First-principles data

HSE06+D3(BJ) run on C3H5N3O8 (Cmc21) finished: cell volume per atom = 10.4 Å3/atom [measured: volume = 10.48 Å³/atom (293 K, diffraction)]
PBEsol run on tetragonal Np (No. 129), +1% biaxial strain in the (001) plane (remark: without LO-TO splitting) finished: maximum zone-center phonon frequency (no LO-TO splitting) = 141 cm-1
PET-OMat-S (machine-learned potential) run on orthorhombic Ti-Ni-Pd-Al compound Ti₅Ni₃Pd₃Al (No. 44), at 9 GPa finished: cell volume per atom = 13.6 Å3/atom
WC run on Cs2LiNF6 (Fm-3m), at 6 GPa finished: effective mass of electrons = 1.81 m0
SevenNet-0 (machine-learned potential) run on tetragonal nickel tin silicide Ni₁₂SnSi₃ (No. 123) finished: heat of formation = -0.38 eV/atom
r²SCAN run on tetragonal Cd₂SSe (No. 141) finished: cell volume per atom = 21.7 Å3/atom
r2SCAN+rVV10 run on tetragonal V-Mo-Ni compound VMoNi₈ (No. 83) finished: near-Fermi-level density of states (DOS, window half-width ≈ 0.2 eV) = 1.103 states/eV per atom
PBEsol+SOC run on rhombohedral iron indium silicide Fe₆InSi (No. 166), no spin finished: near-Fermi-level density of states (DOS, window half-width ≈ 0.2 eV) = 2.038 states/eV per atom, relative energy vs. the run started from ferromagnetic order = 245.2 meV per Fe atom
HSE06+D3 run on triclinic C₂₆H₁₀F₂N₄S₂ (No. 2), at 4 GPa finished: calculated minimum direct band gap = 0.967 eV
SevenNet-0 (machine-learned potential) run on tetragonal Ti-Ag-Pt-Al compound TiAgPtAl (No. 119) finished: elastic stiffness c11 = 182.3 GPa, elastic stiffness c12 = 142.1 GPa, elastic stiffness c13 = 157.6 GPa, elastic stiffness c33 = 160.4 GPa, elastic stiffness c44 = 10.81 GPa
vdW-DF-C09 run on orthorhombic SnGeO₄ (No. 65) finished: hole effective mass (harmonic mean over directions) = 1.348 m0
HSE06 run on trigonal strontium lead telluride SrPb₂Te₃ (No. 164) finished: ρ = 6.848 g cm⁻³, average nearest-neighbor distance = 3.285 Å, unit-cell edge length a = 4.655 Å, cell parameter along the c axis = 11.43 Å, ⟨d⟩ from the Pb site to its 6 NNs = 3.276 Å